HSEsol run on ordered Cs0.5Na0.5F(11-20) [R-3m, no. 166], 7.6 Å film finished: calculated band gap = 6.26 eV
PBE+D3(BJ) run on SnZnSe2 [R3m, no. 160], neutral Sn vacancy, 28-atom cell, from the pure elements finished: formation energy = 1.80 eV
PBEsol run on IrPd3(10-10) [P-3m1, no. 164], 9.4 Å film finished: work function = 5.39 eV
rev-vdW-DF2 run on Ge2SSe [Pmc21], sheet, 2 layers finished: calculated band gap = 1.12 eV; vs measured: bulk Ge2SSe (alloy, Pnma): band gap = 1.38 eV (polarised absorption and photoreflectance)
PBE run on ordered Ba0.5Sr0.5F2 [R-3m, no. 166] finished: mean electron effective mass = 0.50 m_e
PBEsol run on PtGe2(001) [Pnnm, no. 58], 5.8 Å film finished: mean distance to the nearest neighbour = 2.425 Å, distance between the film's outermost nuclei = 4.152 Å, shortest distance between two atoms = 2.409 Å
PBE+D3(BJ) run on ordered Mg3Sb0.5P0.5As [Fmm2, no. 42] (remark: doubtful) finished: hole mass (harmonic mean over directions) = 0.559 m_e
PBE run on Na2Cd3S4 [P-43m, no. 215], neutral Na vacancy (site 2 of 2), 36-atom cell, from the pure elements (remark: doubtful: it includes the strain energy of another functional's geometry) finished: formation energy = 3.43 eV
LDA run on Zn2InGaAl2O8 [C2/m] (remark: doubtful: it includes the strain energy of another functional's geometry) finished: energy of mixing from ZnInAlO4 and ZnGaAlO4 in the Imma structure = 5.670 meV/atom
PBE+D3(BJ) run on WHf3S5Se3 [Pm, no. 6] finished: volume = 21.3 Å³/atom
PBE run on Heusler Ni2MnSn [Fm-3m], (110) surface, 8.4 Å film (remark: doubtful: it includes the strain energy of another functional's geometry) finished: surface energy = 1.33 J/m2
PBEsol run on AlN, neutral N vacancy, 36-atom cell (remark: doubtful) finished: net spin moment of the cell = 0.999 μB
WC run on FeCoPtNi [Pm, no. 6] (remark: doubtful: it includes the strain energy of another functional's geometry) finished: formation energy = -0.05 eV/atom
PBE run on FeIn2S4 [I41/amd, no. 141] finished: lattice constant a = 7.544 Å, lattice constant c = 10.67 Å
PBE run on NbWMo(001) [Cmcm, no. 63], 6.8 Å film finished: density of states within about 0.2 eV of the Fermi level = 1.150 states/eV per atom
rVV10 run on molysite (FeCl3), sheet, 2 layers (remark: not the ground state) finished: cleavage energy = 0.26 J/m2